* Y3PSbAs in C2/m, no. 12: DFT (r2SCAN) computed bandgap 0.0 eV
* (100) Mg3Pt7 surface in C2/m, no. 12, t_film = 20.8 Å: hybrid DFT (HSE06) computed bandgap 0.0 eV
* (0001) Mg2PdAl surface in P6_3/mmc, no. 194, t_film = 17.2 Å: BLYP computed bandgap 0.0 eV
* (10-10) AgF surface in P6_3/mmc, no. 194, t_film = 7.9 Å: HSE12 computed bandgap 1.9 eV [lab value: bulk AgF (Fm-3m): band gap = 2.8 eV (4.8 K)]
* (110) Zr6N5 surface in C2/m, no. 12, t_film = 4.6 Å: HISS computed bandgap 0.0 eV
* Ta2WMo2S10 in Cm, no. 8, freestanding sheet, 1L: HSE06+D3(BJ) computed bandgap 0.0 eV
* (001) SnO2 surface in Pnma, no. 62, t_film = 16.9 Å: hybrid DFT (HSE06) computed bandgap 3.1 eV [lab value: bulk SnO2 (rutile, P42/mnm): band gap = 3.8 eV (powder, UV-vis-NIR diffuse reflectance)]
* (110) Sc2InAlN4 surface in P4/mmm, no. 123, t_film = 6.7 Å: HSE12 computed bandgap 1.7 eV
* cubic antiperovskite Sr3SnO: hybrid DFT (HSE06) computed bandgap 0.2 eV
* Mo2As2P in Cm, no. 8: HISS computed bandgap 0.0 eV
* SrCrO4 in Imma: DD-PBE0 computed bandgap 5.5 eV [lab value: SrCrO4 (P21/c): band gap = 2.44 eV]
* (110) CdZnS2 surface in I-42d, no. 122, t_film = 4.0 Å: HSE12s computed bandgap 3.5 eV
* ZnTeMoO6 in P21212: DFT (LDA) computed bandgap 2.9 eV
* SnO in P212121, (010) surface, 13.6 Å film: hybrid DFT (HSE06) computed bandgap 1.8 eV [lab value: bulk SnO (P4/nmm): band gap = 0.7 eV]
* RuPt4Pd in P4/mmm, (110) surface, 3.9 Å film: DFT-PBEsol computed bandgap 0.0 eV
* SrCa4Au2 in P21/m: hybrid DFT (HSE06) computed bandgap 0.0 eV
* (10-10) Cu2Si surface in P-62m, no. 189, t_film = 21.9 Å: hybrid DFT (HSE06) computed bandgap 0.0 eV
* Hf3ZrTi2N4 in Cm, no. 8: r2SCAN+rVV10 computed bandgap 0.0 eV
* IrAsTe in Pca21: DFT-PBEsol computed bandgap 0.6 eV
* TiPdGe in P-6m2, (11-20) surface, 8.5 Å film: DFT (LDA) computed bandgap 0.0 eV
* (100) YGa4 surface in Imma, no. 74, t_film = 6.6 Å: DFT-PBEsol computed bandgap 0.0 eV
* RhSeI in P2_1/m, no. 11, freestanding sheet, 2 monolayers: HSE06+D3 computed bandgap 1.8 eV
* InAt3 in C2/m, no. 12: HSE06+D3 computed bandgap 1.8 eV
* Ti3Sn in I4/mmm, no. 139: optPBE-vdW computed bandgap 0.0 eV
* Ga2Al3Sb5 in I-4m2, no. 119: hybrid DFT (HSE06) computed bandgap 1.5 eV
* HfZrSn in P4/nmm, no. 129: HSE03 computed bandgap 0.0 eV
* CaZr4Zn5 in P4/mmm, (110) surface, 9.5 Å film: HSEsol computed bandgap 0.0 eV
* (001) In2AlSb3 surface in Pmmn, no. 59, t_film = 10.5 Å: hybrid DFT (HSE06) computed bandgap 0.0 eV
* (11-20) SrAuP surface in P-6m2, no. 187, t_film = 4.3 Å: hybrid DFT (HSE06) computed bandgap 0.8 eV
* (110) Ag8In3 surface in C2/m, no. 12, t_film = 3.7 Å: HISS computed bandgap 0.0 eV
* (10-10) IrCu3 surface in P6_3/mmc, no. 194, t_film = 13.4 Å: HISS computed bandgap 0.0 eV
* (110) MgY2Au surface in P4/mmm, no. 123, t_film = 12.9 Å: hybrid DFT (HSE06) computed bandgap 0.0 eV